Calculated properties

formula & symmetry & system & method & result & measured \\
\hline
orthorhombic LuNiO$_{3}$ & Pnma, no. 62 & - & hybrid DFT (HSE06) & average DOS within approximately ±0.4 eV of the Fermi level 0.076 states/eV per atom; degree of spin polarisation around E$_{F}$ 100 %; largest on-site spin moment 1.099 μ_B & ordered moment 1.4 μB (for Ni, the larger of two Ni sites' moments, at 2 K, by neutron diffraction, on a powder) \\
rhombohedral F$_{6}$TiZn & R$\bar{3}$, no. 148 & - & PET-MAD-S 1.6 (machine-learned potential) & heat of formation -3.3 eV/atom & - \\
monoclinic C$_{6}$H$_{6}$N$_{2}$OTe$_{2}$ & P2$_{1}$, no. 4 & - & HSE06+D3(BJ) & calculated lowest direct band-gap energy E$_{dir}$ 1.123 eV; hole conductivity effective mass (directional harmonic mean) 1.725 m₀ & - \\
tetragonal GaMgPt$_{6}$ & P4/mmm, no. 123 & - & MACE-MPA-0 (machine-learned potential) & modulus of rigidity (Hill average) 64.97 GPa; VRH Young's modulus 174.9 GPa; elastic stiffness coefficient c$_{11}$ 238.8 GPa; elastic stiffness coefficient c$_{12}$ 164.3 GPa; elastic stiffness coefficient c$_{13}$ 162.8 GPa; elastic stiffness coefficient c$_{33}$ 243.6 GPa & - \\
Nb6AlGaC2 & Amm2 & +2% biaxial strain in the (010) plane & DFT (r2SCAN) & strain energy per atom 9.660 meV atom⁻¹; average in-plane normal stress (+ tensile, − compressive) 5.047 GPa & - \\
cubic AuO$_{6}$ScSr$_{2}$ & Fm$\bar{3}$m, no. 225 & at 3 GPa & hybrid DFT (HSE06) & cell volume per atom 13 Å^3/atom & - \\
rhombohedral AlCu$_{2}$InO$_{4}$ & R$\bar{3}$m, no. 166 & on the lattice of Cu2InGaO4 & hybrid DFT (HSE06) & elastic stiffness coefficient c$_{33}$ 395.5 GPa; elastic stiffness coefficient c$_{44}$ 28.82 GPa; ν$_{H}$ 0.337; longitudinal wave velocity of the polycrystalline aggregate 5.893 km s⁻¹; shear sound speed (polycrystalline) 2.922 km s⁻¹; Debye temperature Θ$_{D}$ from the average sound velocity 422.4 K & - \\
orthorhombic AlSnZnZr & Pmmm, no. 47 & - & PET-OMat-S (machine-learned potential) & lowest optical phonon frequency at Γ (imaginary shown as negative) 89.99 cm^-1 & - \\